- trigonal zinc tin nitride [P3m1]: MACE-MPA-0 (machine-learned potential) (remark: without LO-TO splitting) highest zone-center phonon 601 cm-1
- trigonal ordered CdS0.5Se0.5 [P3m1]: DFT-LDA volume 25.9 Å³/atom
- SrRu2NbO6 [Fm-3m]: SevenNet-0 (machine-learned potential) lowest optical phonon at the zone centre (negative if imaginary) -382.2 cm⁻¹
- orthorhombic RuCu3Al8 [C222], +1% biaxial strain in the (010) plane: PET-MAD-S 1.6 (machine-learned potential) energy relative to the unstrained cell 1.509 meV/atom, mean in-plane stress, positive in tension 1.606 GPa
- cubic red copper oxide [Fm-3m]: PBEsol+D3(BJ) density of states within about 0.2 eV of the Fermi level 0.886 states/eV per atom, mean Fermi velocity 1.280 10⁵ m/s
- fluorite-type cobalt disilicide [Fm-3m]: DFT-LDA density of states within about 0.2 eV of the Fermi level 0.333 states/eV per atom, mean Fermi velocity 7.589 10⁵ m/s
- cubic zirconium(IV) oxide [Fm-3m], on the lattice of CeO2: PET-OMat-S (machine-learned potential) (remark: without LO-TO splitting) highest zone-center phonon 399 cm-1 [experiment: unstrained ZrO2 (monoclinic, P21/c): highest zone-centre phonon = 757 cm⁻¹ (highest Raman-active mode, Raman spectroscopy)]
- orthorhombic InGaSTe [Pmn21], +3% uniaxial strain along [100]: rSCAN hole mass (harmonic mean over directions) 0.392 m_e
- ilmenite lithium metaniobate, +2.4% biaxial strain in the (0001) plane: PET-OMat-S (machine-learned potential) (remark: without LO-TO splitting) highest zone-center phonon 731 cm-1 [experiment: unstrained LiNbO3 (R-3): highest zone-centre phonon = 738 cm⁻¹ (powder, Raman scattering)]
- orthorhombic CoNiAl2 [Cmmm]: DFT (PBEsol) density of states within about 0.2 eV of the Fermi level 0.632 states/eV per atom, shear modulus (Hill average) 77.12 GPa, Young's modulus (Hill average) 202.8 GPa, Poisson's ratio (Hill average) 0.315, longitudinal speed of sound in a polycrystal 6.792 km/s, transverse speed of sound in a polycrystal 3.530 km/s
- cubic perovskite caesium magnesium fluoride, -3% uniaxial strain along [111]: MACE-MPA-0 (machine-learned potential) energy relative to the unstrained cell 4.918 meV/atom, uniaxial stress, positive in tension -3.483 GPa
- matlockite (PbFCl), at 2 GPa: AM05 electron effective mass 0.41 m_e